Simulation summary

Compound & Space group & Case & Method & Remark & Result & observed \\
\hline
VS2 & R-3m & - & r²SCAN+rVV10 & - & D(E) averaged from about 0.4 eV below to about 0.4 eV above E_F 0.590 states/eV per atom & - \\
PtAu2Ni4 & Cmmm & - & DFT-PBEsol & - & D(E) averaged from about 0.2 eV below to about 0.2 eV above E_F 1.345 states/eV per atom; spin polarization near E_F -63.64 %; largest local magnetic moment (spin contribution) 0.607 Bohr magnetons & - \\
dicobalt germanide & No. 62 & spin-unpolarized & HSE12s & - & D(E) averaged from about 0.4 eV below to about 0.4 eV above E_F 0.463 states/eV per atom & - \\
InS & Pnnm & - & DFT-HSE06 & - & lattice constant a 4.896 Å; b lattice parameter 10.55 Å; cell parameter along the c axis 3.952 Å; density 4.779 g/cm3; average nearest-neighbour interatomic distance 2.517 Å; minimum first-shell coordination distance d_min of In 2.517 Å & a = 4.451, b = 10.65, c = 3.946 Å (orthorhombic, single crystal, 275 K, single-crystal X-ray diffraction, on the paper's own axes), density 5.2 g/cm³ (orthorhombic, 298 K) \\
Co3RuNbTa & No. 160 & (11-20) plane strained biaxially by +0.8% & DFT-r2SCAN & doubtful & net magnetization 0.83 Bohr magnetons per atom & - \\
Cu2BaO2 & No. 141 & lattice parameters set to SrCu2O2 values & GW (G0W0 from r²SCAN) & - & calculated lowest direct bandgap 1.886 eV & - \\
CsNa2Cl3 & P-3m1 & - & RPA@r²SCAN & doubtful: it includes the strain energy of another functional's geometry & ΔE_f -2.14 eV per atom & - \\
CsRb3Mn2Sb4 & Amm2 & - & DFT-r2SCAN & - & calculated E_g 0.00 eV & - \\
Mn3STe2 & No. 156 & lattice parameters set to Zn3STe2 values & DFT-PBEsol & - & net magnetization 2.34 Bohr magnetons per atom & - \\
NbTaS4 & No. 187 & - & rev-vdW-DF2 & - & atomic volume 19.4 Å³/atom & - \\
Mn2Al7 & No. 12 & - & DFT-r2SCAN & - & D(E) averaged from about 0.2 eV below to about 0.2 eV above E_F 0.366 states/eV per atom; spin polarization near E_F 7.62 %; largest local magnetic moment (spin contribution) 2.457 Bohr magnetons & - \\
C6H3I3 & No. 19 & under an applied pressure of 1.5 GPa & rev-vdW-DF2 & - & orientationally averaged effective hole mass (harmonic average) 1.294 m0 & - \\
4H hexagonal metallic silver & - & -2% strain applied along the [11-20] axis & DFT-PBEsol & - & D(E) averaged from about 0.2 eV below to about 0.2 eV above E_F 0.269 states/eV per atom; mean magnitude of the group velocity on the Fermi surface 13.72 10⁵ m/s; E(ε) − E(0) 2.633 meV per atom; σ_uniaxial (tensile > 0) -2.839 GPa & - \\
Cd3MgTe4 & No. 11 & - & DFT-PBEsol & - & calculated E_g 0.00 eV & - \\
CuAg2Co & No. 123 & - & DFT-PBEsol & - & bulk modulus K 147 GPa & - \\
2H-strontium nickelate & - & under an applied pressure of 3 GPa & DFT-HSE06 & - & dilatation ΔV/V -2.714 % & - \\
Ru3Nb & No. 139 & -2.4% strain applied along the [001] axis & DFT-r2SCAN & - & D(E) averaged from about 0.2 eV below to about 0.2 eV above E_F 1.042 states/eV per atom; mean magnitude of the group velocity on the Fermi surface 4.539 10⁵ m/s; E(ε) − E(0) 7.254 meV per atom; σ_uniaxial (tensile > 0) -5.933 GPa & - \\
IrV5 & No. 65 & under an applied pressure of 4 GPa & DFT-r2SCAN & - & longest Ir bond length in the first coordination shell 2.596 Å; dilatation ΔV/V -1.641 % & - \\
K2LiGaF6 & Fm-3m & at 7.5 GPa & PBEsol+D3(BJ) & doubtful & orientationally averaged effective hole mass (harmonic average) 2.321 m0 & - \\
Ga2MgCoSr & No. 123 & - & DFT-r2SCAN & - & D(E) averaged from about 0.2 eV below to about 0.2 eV above E_F 0.726 states/eV per atom & - \\
Ga4Rh6NbTi & No. 65 & - & DFT-PBEsol & - & calculated E_g 0.00 eV & - \\
AlAuSiSe4 & No. 82 & - & DFT-HSE06 & - & bulk modulus K 40 GPa & - \\
Ca2Ta2O7 & Fd-3m & +1% biaxial strain in the (001) plane & PET-OMAD-S (machine-learned potential) & - & E(ε) − E(0) 2.287 meV per atom; average in-plane stress (tensile positive) 2.829 GPa & - \\
Sn4HfS8Se2 & No. 12 & (001) plane strained biaxially by -3% & r²SCAN+D3(BJ) & - & longest Se bond length in the first coordination shell 2.682 Å; perpendicular strain ε_⊥ along the (001) normal 3.307 % & - \\